{"compound": "MnPtNi2N", "space_group": "P4/mmm", "system": "Fe substituting for Mn, 1 in 8", "method": "DFT-r2SCAN", "density of states N(E) averaged over approximately E_F ± 0.4 eV [states/eV per atom]": 0.725, "spin polarisation in the vicinity of the Fermi level [%]": -27.08, "total magnetic moment per cell [μ_B]": 6.075, "max. atomic spin moment m_s [μ_B]": 3.285}
{"compound": "Sn4CaSe6(100) surface", "space_group": "Cmm2", "system": "8.7 Å film", "method": "PBEsol+D3", "workfunction [eV]": 4.8}
{"compound": "Pd7Pt5", "space_group": "Cm", "system": "substitutional Ag impurity at the Pd site (AgPd) (site 4 of 7), 1 in 21", "method": "DFT-r2SCAN", "lattice parameter a [Å]": 11.76, "cell length b [Å]": 3.938, "lattice parameter c [Å]": 8.750, "average bond length at the dopant site (12 nearest neighbors) [Å]": 2.783, "volumetric strain based on volume per atom [%]": 0.378}
{"compound": "BaPdInGa", "space_group": "R3m", "system": "(11-20) surface, 8.9 Å film", "method": "DFT-r2SCAN", "surface energy σ [J/m2]": 0.7}
{"compound": "Hf2Pt3S7Se3", "space_group": "Cm", "system": "sheet, 1 layer", "method": "r2SCAN+D3(BJ)", "remark": "doubtful", "electron affinity (EA) [eV]": 4.8}
{"compound": "BiInAg(100) surface", "space_group": "Immm", "system": "6.2 Å film", "method": "SOGGA", "workfunction [eV]": 3.8}
{"compound": "Al5InBa5", "space_group": "P-6m2", "system": "substitutional Ga impurity at the Al site (GaAl) (4-fold site), 1 in 15", "method": "HSE03", "remark": "doubtful: the cells may differ in a second way, such as a distortion that only some of them made, so their differences needn't come from the stated change", "density of states N(E) averaged over approximately E_F ± 0.4 eV [states/eV per atom]": 0.546}
{"compound": "In4Ca9N", "space_group": "P-1", "system": "neutral Ca vacancy (VCa) (13-fold site), 28-atom cell", "method": "DFT-PBEsol", "density of states N(E) averaged over approximately E_F ± 0.4 eV [states/eV per atom]": 0.672}
{"compound": "ZrB2", "space_group": "P-3m1", "method": "GAM", "density of states N(E) averaged over approximately E_F ± 0.4 eV [states/eV per atom]": 0.094}
{"compound": "C15 Co2Ti", "system": "substitutional Ba impurity at the Ti site (BaTi), 1 in 8", "method": "r2SCAN+SOC", "density of states N(E) averaged over approximately E_F ± 0.4 eV [states/eV per atom]": 1.296}
{"compound": "Sn5Ge7", "space_group": "P3m1", "system": "neutral Ge vacancy (VGe) (site 2 of 7), 36-atom cell", "method": "DFT-r2SCAN", "computed electronic gap between occupied and empty levels [eV]": 0.000}
{"compound": "TaSmNaKO5(100) surface", "space_group": "P4/nmm", "system": "11.3 Å film", "method": "DFT-PBEsol", "mean nearest-neighbor separation [Å]": 2.080, "shortest interatomic contact [Å]": 1.829}
{"compound": "AgNiCaGe", "space_group": "P4/nmm", "system": "substitutional Ga impurity at the Ge site (GaGe), 1 in 8", "method": "DFT-HSE06", "density of states N(E) averaged over approximately E_F ± 0.4 eV [states/eV per atom]": 0.436}
{"compound": "Co3Fe2", "space_group": "R-3m", "method": "DFT-PBEsol", "remark": "not the ground state", "magnetic moment [Bohr magnetons per atom]": 1.7}
{"compound": "TaMoO4", "space_group": "I41md", "system": "(110) surface, 4.9 Å film", "method": "DFT-PBEsol", "workfunction [eV]": 5.4}
{"compound": "CoAuAgSn2", "space_group": "P3m1", "system": "(11-20) surface, 8.7 Å film", "method": "DFT (LDA)", "remark": "doubtful: the cells may differ in a second way, such as a distortion that only some of them made, so their differences needn't come from the stated change", "workfunction [eV]": 4.3}
{"compound": "BiAgCa2Se4", "space_group": "P2/m", "system": "neutral Bi vacancy (VBi), 32-atom cell, from the pure elements", "method": "MACE-MPA-0 (machine-learned potential)", "formation energy [eV]": 2.1}
{"compound": "AuCaAs(11-20) surface", "space_group": "P6_3mc", "system": "4.4 Å film", "method": "DFT-PBEsol", "surface energy σ [J/m2]": 0.9}
{"compound": "NbVAu10", "space_group": "C2/m", "method": "AM05", "remark": "not the ground state; doubtful: the run may have ended in a false, metastable or unconverged electronic or spin state", "magnetic moment [Bohr magnetons per atom]": 0.2}
{"compound": "Ruddlesden-Popper Ba2SnO4", "space_group": "I4/mmm", "experiment": "volume = 16.17 Å³/atom (diffraction)", "method": "PET-OMat-S (machine-learned potential)", "cell volume per atom [A^3/atom]": 17}
{"compound": "PtBa6S5", "space_group": "C2/m", "system": "neutral S vacancy (VS) (site 3 of 3), 36-atom cell, from the pure elements", "method": "DFT-r2SCAN", "formation energy [eV]": 5.0}
{"compound": "GaNaK2As2", "system": "(010) film, about 7 Å thick, with Rb for the outermost K", "method": "TASK", "remark": "doubtful: the cell, or its vacuum, may be too small for this result", "computed E_g [eV]": 1.1}
{"compound": "Sn2Au(001) surface", "space_group": "C2/c", "system": "8.6 Å film", "experiment": "bulk Sn2Au (Pbca): band gap = 0 eV (a metal, no gap)", "method": "DFT-HSE06", "computed E_g [eV]": 0.0}
{"compound": "cubic Laves phase Cr2Ta", "system": "substitutional Bi impurity at the Ta site (BiTa), 1 in 8", "method": "DFT-r2SCAN", "density of states N(E) averaged over approximately E_F ± 0.4 eV [states/eV per atom]": 0.903}
{"compound": "2H-SnS2", "space_group": "P-3m1", "method": "r2SCAN+D3(BJ)", "cell volume per atom [A^3/atom]": 23}
{"compound": "Zn4Sc2MgCa(10-10) surface", "space_group": "R-3m", "system": "6.8 Å film", "method": "r2SCAN+rVV10", "surface energy σ [J/m2]": 1.3}
{"compound": "InCa5", "space_group": "P4/mmm", "system": "substitutional Mg impurity at the In site (MgIn), 1 in 4", "method": "DFT-r2SCAN", "remark": "doubtful: the k-mesh, or the interpolation on it, may be too coarse", "lattice parameter a [Å]": 3.876, "lattice parameter c [Å]": 15.26}
{"compound": "Fe", "space_group": "Fm-3m", "experiment": "Fe (Im-3m): bulk modulus = 170 GPa (293 K)", "method": "DFT-r2SCAN", "incompressibility [GPa]": 316}
{"compound": "Sn2AgLa2", "space_group": "P4/mbm", "method": "DFT-r2SCAN", "cell volume per atom [A^3/atom]": 29}
{"compound": "Hg2Rb4O(010) surface", "space_group": "C2/m", "system": "10.7 Å film", "method": "DFT-r2SCAN", "workfunction [eV]": 1.9}
{"compound": "PdRb2Br3I", "space_group": "Amm2", "method": "LAK", "m_e* [m_e]": 0.73}
{"compound": "IrSr3N3", "space_group": "P6_3/m", "method": "DFT-HSE06", "computed E_g [eV]": 0.0}